Task: estimate the r2SCAN meta-GGA result for Co1 Ru7 (P-6m2, no. 187).
Answer: mean atomic volume 13.2 Å³ per atom

Q: What does r2SCAN meta-GGA give for Li1 N2 O1 Ta4 (R-3m, no. 166) (spin-paired calculation)?
A: The mean atomic volume is 12.6 Å³ per atom.

Q: What does r2SCAN meta-GGA give for Mg4 S2 Se5 Te1 Zn4 (I-42m, no. 121)?
A: The mean atomic volume is 24.3 Å³ per atom.

Task: estimate the r2SCAN meta-GGA result for Co1 Fe1 Mn2 Ni2 (P4mm, no. 99).
Answer: mean atomic volume 12.1 Å³ per atom

Q: What does r2SCAN meta-GGA give for B6 Cr5 (Cmmm, no. 65)?
A: The mean atomic volume is 8.1 Å³ per atom.

Task: estimate the r2SCAN meta-GGA result for ThCr2Si2-type LaCo2Si2 (I4/mmm, no. 139).
Answer: mean atomic volume 16.2 Å³ per atom
Experiment gives LaCo2Si2 (I4/mmm) a volume of 16.27 Å³/atom (diffraction).

Task: estimate the r2SCAN meta-GGA result for Hf9 Hg1 Sn2 (P63/mmc, no. 194).
Answer: mean atomic volume 21.4 Å³ per atom

Task: estimate the r2SCAN meta-GGA result for C1 N3 Ta4 (P-6m2, no. 187).
Answer: mean atomic volume 10.9 Å³ per atom

Q: What does r2SCAN meta-GGA give for La1 Ru1 Si1 (P4/nmm, no. 129)?
A: The mean atomic volume is 21.6 Å³ per atom.
Measurements on La1 Ru1 Si1 (P4/nmm) find a volume of 20.92 Å³/atom (diffraction).

Q: What does r2SCAN meta-GGA give for B5 Be1 Zr3 (Cmcm, no. 63)?
A: The mean atomic volume is 10.7 Å³ per atom.

Task: estimate the r2SCAN meta-GGA result for B2 C2 Mg1 (Cmce, no. 64).
Answer: mean atomic volume 9.5 Å³ per atom

Task: estimate the r2SCAN meta-GGA result for Re4 Ta3 Zr1 (Im-3m, no. 229).
Answer: mean atomic volume 16.6 Å³ per atom

Q: What does GGA-PBEsol give for Hf2 Ni1 (I4/mcm, no. 140)?
A: The mean atomic volume is 17.3 Å³ per atom.
Experimentally, it has a volume of 17.95 Å³/atom (diffraction).

Q: What does r2SCAN meta-GGA give for Rb2K2Ge9 (I4mm)?
A: The mean atomic volume is 31.9 Å³ per atom.

Task: estimate the r2SCAN meta-GGA result for Co1 Ni7 Si8 (P-1, no. 2).
Answer: mean atomic volume 11.8 Å³ per atom

Q: What does r2SCAN meta-GGA give for Al1 N1 Ti3 (Pm-3m, no. 221)?
A: The mean atomic volume is 13.9 Å³ per atom.

Q: What does r2SCAN meta-GGA give for La1 N2 Re1 (P4/mmm, no. 123)?
A: The mean atomic volume is 14.2 Å³ per atom.

Q: What does r2SCAN meta-GGA give for Al1 Co4 Fe5 (P4mm, no. 99)?
A: The mean atomic volume is 11.6 Å³ per atom.

Q: What does r2SCAN+rVV10 give for indium(II) sulfide (Fm-3m, no. 225)?
A: The mean atomic volume is 22.0 Å³ per atom.
Experimentally, InS (Pnnm) has a volume of 23.29 Å³/atom (diffraction).

Q: What does r2SCAN meta-GGA give for Mg2 Ni1 O4 (P4122, no. 91)?
A: The mean atomic volume is 9.9 Å³ per atom.

Q: What does r2SCAN meta-GGA give for Cu1 Ga3 Y1 (I4mm, no. 107)?
A: The mean atomic volume is 17.6 Å³ per atom.

Task: estimate the r2SCAN+rVV10 result for Al2 Hg1 Mg4 Te8 (I-4m2, no. 119).
Answer: mean atomic volume 32.9 Å³ per atom

Q: What does r2SCAN meta-GGA give for B3 Sc1 (Pmma, no. 51)?
A: The mean atomic volume is 9.3 Å³ per atom.

Task: estimate the GGA-PBEsol result for Re1 W4 (I4/mmm, no. 139).
Answer: mean atomic volume 15.5 Å³ per atom